[PBEsol0] monoclinic SnGeSb4Te8 [Cm, monoclinic], uniaxial strain ∥ [001]: +1% (remark: doubtful: the step to a band edge, which was taken from another method's bands, may not hold here): calculated minimum vertical band gap = 1.206 eV
[r²SCAN] trigonal ZrSn2SiO8 [P3m1, trigonal]: harmonic mean of the directional hole effective masses = 3.443 mₑ
[GGA-PBE] orthorhombic Ba2SrTi3O9 [Pmm2, orthorhombic], +1% [100] uniaxial strain, lateral dimensions fixed: total energy per atom referenced to zero strain = 0.982 meV atom⁻¹, uniaxial stress (tension positive) = 2.563 GPa
[revPBE] rhombohedral LaYCr2O6 [R3, rhombohedral]: maximum atom-resolved spin moment = 2.545 Bohr magnetons
[LDA] trigonal InSbNAs [P3m1, trigonal], using the InGaNAs cell parameters: near-Fermi-level density of states (DOS, window half-width ≈ 0.2 eV) = 0.358 states/eV per atom
[MACE-MPA-0 (machine-learned potential)] rhombohedral MgTiO3 (magnesium titanium trioxide) [R3m, rhombohedral]: average volume per atom = 12.1 Å³ per atom [experiment: MgTiO3 (R-3): volume = 10.26 Å³/atom (diffraction)]
[r2SCAN+D3(BJ)] monoclinic W4SeS7 [Cm, monoclinic], -3% biaxial strain parallel to (100): unit cell dimension a = 25.86 Å, b lattice parameter = 3.088 Å, length of lattice vector c = 5.346 Å, density = 8.257 g/cm3, avg. NN distance rNN = 2.396 Å, shortest center-to-vertex distance in the Se coordination polyhedron = 2.507 Å
[HSE06@PBE] BiSbTe3, sheet: EA = 4.21 eV
[GGA-PBEsol] 4H-carbon, uniaxial strain ∥ [0001]: +1.6%: average volume per atom = 5.7 Å³ per atom [experiment: unstrained C (Fd-3m): volume = 5.67 Å³/atom (303 K, diffraction)]
[PET-OMAD-S (machine-learned potential)] monoclinic Y2Ge2O7 (yttrium digermanate) [C2/m, monoclinic]: Hill shear modulus = 45.70 GPa, Young's modulus (Voigt–Reuss–Hill average) = 122.2 GPa, Voigt-Reuss-Hill Poisson ratio ν_VRH = 0.338, polycrystalline longitudinal sound velocity = 6.302 km/s, polycrystalline shear wave velocity = 3.120 km/s, Debye temperature derived from elastic moduli = 432.7 K
[optB88-vdW] trigonal ZrTiS4 [P-3m1, trigonal], sheared by +1.8% between the [0001] and [1-100] axes: total energy per atom referenced to zero strain = 0.295 meV atom⁻¹, tangential stress = 0.243 GPa
[HSE] trigonal Al2PAs [P3m1, trigonal]: calculated band-gap energy = 2.30 eV
[GW (G₀W₀@PBE)] tetragonal MgZnO2 [P4/mmm, tetragonal], uniaxial strain ∥ [100]: -1.5%: calculated band-gap energy = 3.44 eV [experiment: MgZnO2 (alloy, P63mc): band gap = 4.5 eV (film)]
[PET-OMat-S (machine-learned potential)] GaAlN2 [P3m1], -0.75% biaxial strain in the (11-20) plane: average volume per atom = 11.1 Å³ per atom
[PBEsol+D3] trigonal tellurium [P3_121, trigonal], -0.75% biaxial strain parallel to (0001): wavenumber of the lowest-lying optical phonon at the Brillouin zone centre (negative if imaginary) = 81.03 1/cm
[GGA-PBEsol] rock-salt indium mononitride, using the ZrN cell parameters: bulk modulus K = 243 GPa [experiment: unstrained InN (rocksalt, Fm-3m): bulk modulus = 170 GPa]